Crystal & Space group & Case & expt. & Functional & Result \\
\hline
ordered In0.25Ga0.75Te & No. 156 & under uniaxial strain of +1% in the [1-100] direction & - & PBE+D3(BJ) & lattice parameter a 4.167 Å; D_calc 5.543 g/cm3; mean distance to the closest neighbouring atom 2.631 Å; shortest Ga–X distance (X in the first shell) 2.445 Å; longest Ga bond length in the first coordination shell 2.713 Å; ⟨ε_⊥⟩ -0.214 % \\
Pd2As & No. 36 & under biaxial strain of +0.75% in the (001) plane & Pd2As (Cmc21): a = 3.245, b = 16.844, c = 6.576 Å (diffraction, on the paper's own axes); unstrained Pd2As (palladoarsenide, P2/m): density 10.42 g/cm³ (calculated from X-ray cell) & r2SCAN & lattice parameter a 3.431 Å; cell parameter along the b axis 17.01 Å; c 6.517 Å; D_calc 10.05 g/cm3; mean distance to the closest neighbouring atom 2.495 Å; shortest As–X distance (X in the first shell) 2.470 Å \\
Mg3ZnO4 & P4/mmm & - & - & PBEsol & lattice parameter a 2.991 Å; c 8.447 Å; D_calc 4.445 g/cm3; mean distance to the closest neighbouring atom 2.102 Å; shortest interatomic distance involving Zn 2.115 Å \\
Ga3In3P2As4 & No. 6 & - & - & PBEsol & lattice parameter a 7.117 Å; cell parameter along the b axis 4.096 Å; c 10.06 Å; D_calc 5.179 g/cm3; mean distance to the closest neighbouring atom 2.454 Å; lattice angle β of the conventional cell 90.01 ° \\
Sn4As3 & No. 166 & - & a = 4.09, c = 36.06 Å (laitakarite type) & PBEsol & lattice parameter a 4.082 Å; c 35.89 Å; D_calc 6.729 g/cm3; mean distance to the closest neighbouring atom 2.802 Å \\
Cu2Mn2AsSb & P21/m & - & - & PBE & lattice parameter a 6.404 Å; cell parameter along the b axis 3.885 Å; c 7.728 Å; D_calc 7.491 g/cm3; mean distance to the closest neighbouring atom 2.556 Å; lattice angle β of the conventional cell 90.90 ° \\
ordered W0.375Mo0.625 & No. 12 & - & - & PBEsol & lattice parameter a 10.43 Å; cell parameter along the b axis 8.882 Å; c 2.716 Å; D_calc 13.81 g/cm3; mean distance to the closest neighbouring atom 2.716 Å; lattice angle β of the conventional cell 99.92 ° \\
Al3Zr3C5 & No. 194 & 1.5 GPa & Al3Zr3C5 (P63/mmc) at ambient pressure: a = 3.347, c = 27.642 Å (powder, X-ray diffraction), density 5.02 g/cm³ (ceramic) & r2SCAN & lattice parameter a 3.341 Å; c 27.55 Å; D_calc 5.171 g/cm3; mean distance to the closest neighbouring atom 2.138 Å; shortest Zr–X distance (X in the first shell) 2.299 Å; longest Zr bond length in the first coordination shell 2.487 Å \\
Al2PAs & P-4m2 & - & - & PBE & lattice parameter a 3.974 Å; c 11.22 Å; D_calc 2.996 g/cm3; mean distance to the closest neighbouring atom 2.425 Å; shortest As–X distance (X in the first shell) 2.463 Å; longest As bond length in the first coordination shell 2.464 Å \\
V3Zr2N5 & No. 166 & - & - & PBE & lattice parameter a 3.073 Å; c 37.01 Å; D_calc 6.670 g/cm3; mean distance to the closest neighbouring atom 2.143 Å; shortest V–X distance (X in the first shell) 2.096 Å; longest V bond length in the first coordination shell 2.118 Å \\
Tl13Cr4Sb4 & No. 119 & - & - & PBE & lattice parameter a 9.589 Å; c 13.35 Å \\
TiSnPb2O6 & No. 225 & 3 GPa & - & PBEsol & lattice parameter a 7.948 Å; D_calc 8.956 g/cm3; mean distance to the closest neighbouring atom 2.123 Å; shortest Sn–X distance (X in the first shell) 2.035 Å; longest Sn bond length in the first coordination shell 2.035 Å; ΔV/V -1.621 % \\
Sr2TiTaO6 & P4/mmm & -0.75% biaxial strain in the (001) plane & - & PBEsol & lattice parameter a 3.937 Å; c 7.970 Å; D_calc 6.720 g/cm3; mean distance to the closest neighbouring atom 2.118 Å; shortest O–X distance (X in the first shell) 1.969 Å; longest O bond length in the first coordination shell 1.993 Å \\
2H-Ag & - & hcp (A3) input geometry & a = 2.93, c = 4.79 Å (diffraction); Ag (Fm-3m): density 10.49 g/cm³ (at STP) & LDA & lattice parameter a 2.834 Å; c 4.630 Å; D_calc 11.12 g/cm3; mean distance to the closest neighbouring atom 2.834 Å; shortest interatomic distance involving Ag 2.834 Å \\
SnCdAu2Te4 & No. 121 & 1 GPa & - & PBEsol & lattice parameter a 6.370 Å; c 12.57 Å; D_calc 7.395 g/cm3; mean distance to the closest neighbouring atom 2.715 Å; average distance from the Au site to its 4 nearest neighbors 2.683 Å \\
AsAlO3 & No. 160 & 4.5 GPa & - & PBE & lattice parameter a 5.308 Å; c 6.885 Å; D_calc 4.445 g/cm3; mean distance to the closest neighbouring atom 1.848 Å; shortest O–X distance (X in the first shell) 1.843 Å; longest O bond length in the first coordination shell 2.031 Å \\
ordered Cs0.5Rb0.5 & No. 123 & - & - & PBE & lattice parameter a 5.304 Å; c 7.347 Å; D_calc 1.754 g/cm3; mean distance to the closest neighbouring atom 5.250 Å; shortest Rb–X distance (X in the first shell) 5.250 Å; longest Rb bond length in the first coordination shell 5.304 Å \\
HgSnTeSe & - & free-standing 2D crystal, +0.75% in-plane uniaxial strain perpendicular to the shortest lattice vector & - & PBE & lattice parameter a 5.894 Å; cell parameter along the b axis 6.034 Å; mean distance to the closest neighbouring atom 2.898 Å; vertical distance between the top and bottom atoms 3.714 Å; shortest Se–X distance (X in the first shell) 2.705 Å; longest Se bond length in the first coordination shell 3.033 Å \\
Tb2Ni2Cd & P4/mbm & - & - & PBE & lattice parameter a 7.330 Å; c 3.738 Å \\
SnPtS4 & C2/m & -1.5% biaxial strain in the (001) plane & - & PBE+D3(BJ) & lattice parameter a 12.29 Å; cell parameter along the b axis 3.560 Å; c 6.275 Å; D_calc 6.114 g/cm3; mean distance to the closest neighbouring atom 2.420 Å; shortest S–X distance (X in the first shell) 2.390 Å \\
Zn5SSe2Te2 & Imm2 & -0.8% uniaxial strain along [100] & - & r2SCAN & lattice parameter a 4.075 Å; cell parameter along the b axis 4.109 Å; c 28.90 Å; D_calc 5.299 g/cm3; mean distance to the closest neighbouring atom 2.473 Å; shortest Te–X distance (X in the first shell) 2.600 Å \\
RuTiP & No. 189 & - & a = 6.303, c = 3.567 Å & PBEsol & lattice parameter a 6.206 Å; c 3.630 Å; D_calc 7.402 g/cm3; mean distance to the closest neighbouring atom 2.442 Å \\
ZnCd2S2Se & No. 156 & - & - & PBE & lattice parameter a 4.130 Å; c 10.25 Å; D_calc 4.750 g/cm3; mean distance to the closest neighbouring atom 2.511 Å \\
Hf2ZrSnO8 & Cmmm & - & - & PBE & lattice parameter a 6.869 Å; cell parameter along the b axis 6.899 Å; c 6.479 Å; D_calc 7.517 g/cm3; mean distance to the closest neighbouring atom 2.097 Å; shortest Zr–X distance (X in the first shell) 2.113 Å \\
Nb3AsP2 & No. 44 & under uniaxial strain of +2% in the [100] direction & - & PBE & lattice parameter a 3.453 Å; cell parameter along the b axis 3.361 Å; c 34.45 Å; D_calc 6.904 g/cm3; mean distance to the closest neighbouring atom 2.566 Å; shortest Nb–X distance (X in the first shell) 2.531 Å \\
GeSiCSn & No. 25 & 16 GPa & - & r2SCAN & lattice parameter a 3.114 Å; cell parameter along the b axis 3.838 Å; c 5.310 Å; D_calc 6.055 g/cm3; mean distance to the closest neighbouring atom 2.039 Å; shortest C–X distance (X in the first shell) 1.847 Å \\
ordered TlGaS0.75Se1.25 & No. 156 & under biaxial strain of -1% in the (0001) plane & - & PBE+D3(BJ) & lattice parameter a 3.839 Å; c 32.51 Å; D_calc 6.352 g/cm3; mean distance to the closest neighbouring atom 2.549 Å; shortest Se–X distance (X in the first shell) 2.501 Å; longest Se bond length in the first coordination shell 2.674 Å \\
ordered MoTe0.75S1.25 & No. 8 & under biaxial strain of -1.5% in the (100) plane & - & PBE+D3(BJ) & lattice parameter a 26.49 Å; cell parameter along the b axis 3.225 Å; c 5.526 Å; D_calc 6.609 g/cm3; mean distance to the closest neighbouring atom 2.465 Å; shortest Mo–X distance (X in the first shell) 2.375 Å \\
VLi3O4 & No. 31 & under uniaxial strain of +0.8% in the [010] direction & VLi3O4 (Pmn21): a = 6.336, b = 5.456, c = 4.96 Å (powder X-ray diffraction, on the paper's own axes) & PBE & lattice parameter a 6.333 Å; cell parameter along the b axis 5.517 Å; c 4.992 Å; D_calc 2.585 g/cm3; mean distance to the closest neighbouring atom 1.822 Å; shortest V–X distance (X in the first shell) 1.725 Å \\
SnSiO4 & C2 & +1% uniaxial strain along [001] & - & PBEsol & lattice parameter a 5.258 Å; cell parameter along the b axis 9.273 Å; c 8.996 Å; D_calc 3.192 g/cm3; mean distance to the closest neighbouring atom 1.700 Å; shortest Sn–X distance (X in the first shell) 1.918 Å \\
Ge2SeTe & Cm & - & - & r2SCAN & lattice parameter a 7.651 Å; cell parameter along the b axis 4.063 Å; c 6.991 Å; D_calc 5.658 g/cm3; mean distance to the closest neighbouring atom 2.667 Å; lattice angle β of the conventional cell 108.1 ° \\
Ni3PtSi4 & No. 146 & - & - & PBE & lattice parameter a 6.560 Å; c 8.000 Å; D_calc 8.077 g/cm3; mean distance to the closest neighbouring atom 2.385 Å; shortest Pt–X distance (X in the first shell) 2.499 Å; longest Pt bond length in the first coordination shell 2.875 Å \\